Computed values

compound; space group; case; theory; result; expt.
orthorhombic TlPbI2Br; Pmmm, No. 47; -; r2SCAN; "unit cell dimension a 4.418 Å; b-axis length 5.748 Å; lattice constant c 8.484 Å; density ρ 5.744 g/cm3; nearest-neighbor distance averaged over all atoms 3.264 Å; d_min(Br–first shell) 2.874 Å"; -
triclinic C2H7N3O2; P-1, No. 2; pressure: 4 GPa; HSE06+D3; "unit cell dimension a 4.036 Å; b-axis length 6.138 Å; lattice constant c 8.177 Å; density ρ 1.813 g/cm3; nearest-neighbor distance averaged over all atoms 1.122 Å; d_min(N–first shell) 1.027 Å"; C2H7N3O2 (P-1): a = 4.345, b = 6.295, c = 8.543 Å (single crystal, 293 K, single-crystal X-ray diffraction, on the paper's own axes)
CsIO3; R3m; -2.4% biaxial strain in the (0001) plane; r2SCAN; "unit cell dimension a 6.462 Å; lattice constant c 8.231 Å; density ρ 5.151 g/cm3; out-of-plane strain normal to (0001) 1.769 %"; "unstrained CsIO3 (R3m): a = 6.605 Å; unstrained CsIO3 (phase not stated): density 4.85 g/cm³ (298 K)"
trigonal Al5InP2As4; P3m1, No. 156; ε_[1-100] = -1%, uniaxial; HSE06; "unit cell dimension a 3.984 Å; lattice constant c 19.75 Å; density ρ 3.716 g/cm3; nearest-neighbor distance averaged over all atoms 2.433 Å; d_min(In–first shell) 2.545 Å; longest In bond length in the first coordination shell 2.550 Å"; -
hexagonal PdPt2CoGe2; P-6m2, No. 187; -; PBEsol; "unit cell dimension a 4.185 Å; lattice constant c 5.527 Å; density ρ 13.88 g/cm3; nearest-neighbor distance averaged over all atoms 2.509 Å"; -
orthorhombic Al4CO4; Cmc2_1, No. 36; ε_[100] = -0.5%, uniaxial; HSE06; "unit cell dimension a 5.705 Å; b-axis length 8.569 Å; lattice constant c 9.109 Å; density ρ 2.744 g/cm3; nearest-neighbor distance averaged over all atoms 1.798 Å; d_min(C–first shell) 1.895 Å"; Al4CO4 (Cmc21): a = 5.76, b = 8.537, c = 9.121 Å (diffraction, on the paper's own axes)
rhombohedral ScIn3AlN5; R3m, No. 160; -; r2SCAN; "unit cell dimension a 3.427 Å; lattice constant c 42.25 Å; density ρ 5.638 g/cm3; nearest-neighbor distance averaged over all atoms 2.064 Å"; -
monoclinic Mn2Pd3Ag4Au2; C2/m, No. 12; ISPIN = 1; r2SCAN; "unit cell dimension a 8.771 Å; b-axis length 3.873 Å; lattice constant c 10.40 Å; density ρ 12.27 g/cm3; nearest-neighbor distance averaged over all atoms 2.719 Å"; -